Computed values

With r2SCAN with independent particles and G0W0's gap, at long wavelengths, we obtain for bixbyite In2O3 [Ia-3] (on the r2SCAN structure) a RI of 1.97 and a linear birefringence of 0.000. Experimentally, it has a refractive index of 2.08 (cubic, Tl2O3 type, at 589.3 nm).
Calculations on TlCr5Se8 [C2/m] with r2SCAN+D4 yield a computed E_g of 0.39 eV.
Calculations on L12 PbPd3 with r2SCAN+rVV10, corrected for spin-orbit coupling yield a formation energy per atom of -0.31 eV/atom. In experiments on it, the formation enthalpy is -118 kJ/mol (give or take 0.032, by direct synthesis calorimetry).
With PBE0, we obtain for γ-Ni31Si12 a magnetic moment per atom of 0.00 Bohr magnetons per atom.
Calculations on covellite CuS [P63/mmc] with rVV10 (remark: the same as without the splitting, since it is a metal in rVV10) yield a highest zone-centre mode frequency (LO/TO splitting included) of 414 1/cm.
Calculations on double perovskite Ba2NiO6W with HSE06+D3 yield a lattice parameter along the a axis of 7.990 Å. As measured, Ba2NiO6W (Fm-3m) has a = 8.075 Å (polycrystal, powder X-ray diffraction).
With r2SCAN, we obtain for beryllonite (BeNaO4P) a cell volume per atom of 10.7 Å³/atom. As measured, it has a volume of 10.65 Å³/atom (diffraction).
Calculations on A15 GeNb3 with vdW-DF-cx yield a longitudinal velocity of sound of 5.61 km s⁻¹, a S-wave velocity V_S of 2.74 km s⁻¹ and a Debye temperature (Θ_D) of 359 K. When it is measured, the longitudinal speed of sound is 5.78 km/s (300 K), the transverse speed of sound is 2.9 km/s (300 K) and the Debye temperature is 302 K (calorimetric, low-temperature specific heat).
Calculations on diaspore (AlHO2) [Pnma] with r2SCANh yield a lattice parameter along the a axis of 9.388 Å, a unit-cell edge length b of 2.836 Å and a c-axis lattice parameter of 4.393 Å. Measurements on AlHO2 (Pnma) find a = 9.425, b = 2.845, c = 4.401 Å (diffraction, on the paper's own axes).
Calculations on CaF2-type CoSi2 with revPBE+D3 yield a lattice parameter along the a axis of 5.272 Å. In experiments on CoSi2 (Fm-3m), a = 5.356 Å (CaF2 structure, 298 K).
Calculations on niningerite (MgS) with r2SCAN yield a computed minimum direct band gap of 4.64 eV.
Calculations on Ni2SiO4 [Fd-3m] with PBE0 yield a computed minimum direct band gap of 5.77 eV.
With revPBE+D3, we obtain for K2CrO4 [Pnma] a cell volume per atom of 17.3 Å³/atom. When it is measured, the volume is 16.84 Å³/atom (diffraction).
Calculations on CaO6V2 [C2/m] with revPBE+D3 (remark: it relaxed far from the starting structure; of the electrons alone, at long wavelengths) yield a RI of 2.23 and a linear birefringence of 0.413.
With LC-ωPBE, we obtain for OTeTh [P4/nmm] (on the r2SCAN structure) (remark: it relaxed far from the starting structure) a computed minimum direct band gap of 5.71 eV. Experimentally, it has an optical gap of 1.45 eV (at an unstated temperature, by optical absorption, on a single crystal).
With optB86b-vdW, we obtain for tetragonal Mo5Si3 [I4/mcm] a lattice parameter along the a axis of 9.658 Å and a c-axis lattice parameter of 4.899 Å. As measured, it has a = 9.62 Å (tI32).
With LDA, we obtain for tetragonal O4PTb a stiffness matrix element C33 of 394 GPa, a stiffness matrix element C44 of 74.9 GPa and a stiffness matrix element C66 of 16.7 GPa.
With optB86b-vdW, we obtain for ClNa3O4W [P4/nmm] a computed E_g of 4.66 eV.
Calculations on NaO10Te4Y [P42/nbc] with B3LYP yield a computed E_g of 4.82 eV.
Calculations on B6K [Pm-3m] with r2SCAN+rVV10 yield a cell volume per atom of 10.6 Å³/atom.
Calculations on chalcopyrite As2CdSi with HSE06 yield a computed E_g of 1.43 eV. Measurements on it find a band gap of 1.55 eV (chalcopyrite, 298 K, direct).
With optB86b-vdW, we obtain for Fe2As [P4/nmm] (remark: in its own antiferromagnetic order) a magnetic moment per atom of 0.00 Bohr magnetons per atom.
Calculations on O12P3RbTi2 [R-3c] with BLYP yield a stiffness matrix element C33 of 208 GPa, a stiffness matrix element C44 of 73.1 GPa and a stiffness matrix element C66 of 48.9 GPa.
Calculations on vacancy-ordered double perovskite Br6Rb2Te [Fm-3m] with PBE0 yield a formation energy per atom of -1.12 eV/atom.